Benchmark for CsMnCl3 (R3m)

Lattice constant c: calculated: DFT (PBEsol) 26.73 Å | expt.: 27.48 Å (CsMnCl3-I, rhombohedral, single crystal, X-ray diffraction)
Lattice constant a: calculated: DFT (PBEsol) 7.182 Å | expt.: 7.29 Å (CsMnCl3-I, rhombohedral, single crystal, X-ray diffraction)
Volume: calculated: DFT (PBEsol) 26.47 Å³/atom; SevenNet-0 (machine-learned potential) 29.25 Å³/atom | expt.: 28.11 Å³/atom (diffraction)